Within SCAN, MgSiN2 (space group R3m) (under biaxial strain of -1.5% in the (0001) plane) is found to have a volume of 10.5 Å³ per atom.
Within EAM (force field), TiAl2 (space group Cmmm) (uniaxially strained by +2% along [010]) is found to have a volume of 16.7 Å³ per atom. As measured, unstrained TiAl2 (Cmmm) has a volume of 16.09 Å³/atom (diffraction).
Within PBE+D3(BJ), WMo3S8 (space group P-6m2) (+0.75% uniaxial strain along [11-20]) is found to have a volume of 17.4 Å³ per atom.
TaWCrP3 (space group P3m1) was studied in MACE-MPA-0 (machine-learned potential), where its volume equals 14.0 Å³ per atom.
Within DFT (PBEsol), CrVO3 (space group R3c) (+1% biaxial strain in the (0001) plane) is found to have a volume of 9.4 Å³ per atom.
Gd3YFe4O12 (space group Pm) was studied in PBE+U, where its volume equals 11.8 Å³ per atom.
Y2Ni2BiSb (space group R3m) (under biaxial strain of +3% in the (0001) plane) was studied in PET-OMat-S (machine-learned potential), where its volume equals 22.9 Å³ per atom.
PbSi3C2Ge2 (space group P3m1) was studied in rVV10, where its volume equals 17.2 Å³ per atom.